First-principles data

- r-boron nitride, (0001)-plane biaxial strain: +1%: r2SCAN+rVV10 lowest zone-centre optic mode frequency (negative when imaginary) 765.3 cm^-1
- MoRu2Co (P4/mmm), on the lattice of TaRu2Co: DFT (PBEsol) electronic DOS in a window of about ±0.2 eV centered on the Fermi energy 0.914 states/eV per atom, avg. Fermi velocity vF 3.995 10⁵ m/s, maximum atom-resolved spin moment 0.000 Bohr magnetons, orientationally averaged unscreened plasma frequency 5.952 eV, ħω_p,ab 6.115 eV, free-carrier plasma energy in the c direction 5.610 eV
- cubic ordered Ti0.5Hf0.5Zn2 (F-43m, cubic): DFT-LDA electronic DOS in a window of about ±0.2 eV centered on the Fermi energy 0.941 states/eV per atom, spin polarization ratio near the Fermi energy -28.57 %
- tetragonal TiAuIn2 (P4/mmm, tetragonal): r2SCAN+SOC electronic DOS in a window of about ±0.2 eV centered on the Fermi energy 0.549 states/eV per atom, avg. Fermi velocity vF 4.346 10⁵ m/s
- CaLaZnCu (P3m1): DFT (PBEsol) C33 125.4 GPa, C44 17.26 GPa, orientationally averaged unscreened plasma frequency 2.474 eV, free-carrier plasma energy in the c direction 3.115 eV, mean ρ0 × λ over crystal directions 29.20 10⁻¹⁶ Ω m², in-plane ρ0 × λ (⊥ c) 34.94 10⁻¹⁶ Ω m²
- tetragonal ordered CdS0.75Se0.25 (I4/mmm, tetragonal), +2% strain applied along the [100] axis: DFT (PBEsol) (remark: without LO-TO splitting) highest Γ-point phonon frequency 252 cm^-1
- NiCuTe (F-43m): PET-OMat-S (machine-learned potential) lowest zone-centre optic mode frequency (negative when imaginary) 117.0 cm^-1
- P4Te3 (R-3m): r2SCAN meta-GGA (remark: doubtful: it relaxed to a cell whose proportions differ from the given one's by over 8%) compression modulus 26 GPa
- orthorhombic MgSn2Sb2 (Cmc21, orthorhombic): DFT (PBEsol) elastic-constant Debye temperature TD 167.2 K
- tetragonal KAgC2 (P42/mmc, tetragonal): r2SCAN meta-GGA (remark: without LO-TO splitting) highest Γ-point phonon frequency 2035 cm^-1; vs expt.: KAgC2 (P4/mmm): highest zone-centre phonon 1963 cm⁻¹ (Raman)
- CoPtSi (F-43m), on the lattice of IrPtSi: r2SCAN meta-GGA lowest zone-centre optic mode frequency (negative when imaginary) 188.3 cm^-1
- trigonal HgZn2SeTe2 (P3m1, trigonal): r2SCAN+D3(BJ) (remark: doubtful: it includes the strain energy of another functional's geometry) heat of formation -0.46 eV per atom
- Cu2Al (Fm-3m): DFT (PBEsol) (remark: doubtful: the cell is unstable against strain in DFT) C11 87.10 GPa, C12 105.2 GPa, C44 -1.62 GPa
- rhombohedral SrAuZnGa (R3m, rhombohedral): r2SCAN meta-GGA (remark: without LO-TO splitting) highest Γ-point phonon frequency 191 cm^-1
- Al2BiSbTe4 (P2/m), at 1 GPa: SCAN electronic DOS in a window of about ±0.2 eV centered on the Fermi energy 0.450 states/eV per atom
- MoPd2Au2 (P-3m1): GW (G0W0@PBEsol) electronic DOS in a window of about ±0.2 eV centered on the Fermi energy 0.755 states/eV per atom
- trigonal RbPbIrH6 (P3m1, trigonal), lattice parameters set to CsPbIrH6 values: DFT (PBEsol) static dielectric constant 18.9
- rhombohedral CsKScInCl6 (R3, rhombohedral): DFT (PBEsol) transverse sound velocity vt of the polycrystalline aggregate 1.302 km s⁻¹, elastic-constant Debye temperature TD 139.3 K
- Zn3S2Se (Imm2): DFT-LDA computed energy gap 1.76 eV
- hexagonal YLiO2 (P63/mmc, hexagonal): LDA+U (remark: without LO-TO splitting) highest Γ-point phonon frequency 912 cm^-1
- monoclinic V2Al3 (C2/m, monoclinic), +1% strain applied along the [001] axis: DFT (PBEsol) lowest zone-centre optic mode frequency (negative when imaginary) 188.5 cm^-1
- BaSnN2 (P4/nmm): MS1 average volume per atom 18.0 Å³ per atom
- tetragonal Hf2MoAu (P4/mmm, tetragonal): HSE06 hybrid DFT lowest zone-centre optic mode frequency (negative when imaginary) 70.45 cm^-1
- CaNiCu (Imma): PET-OMat-S (machine-learned potential) G_VRH 33.58 GPa, Young's modulus (Voigt–Reuss–Hill average) 88.39 GPa, Poisson's ratio from the Hill-averaged bulk and shear moduli 0.316, polycrystalline longitudinal elastic wave velocity vl 4.755 km s⁻¹, transverse sound velocity vt of the polycrystalline aggregate 2.465 km s⁻¹, elastic-constant Debye temperature TD 324.2 K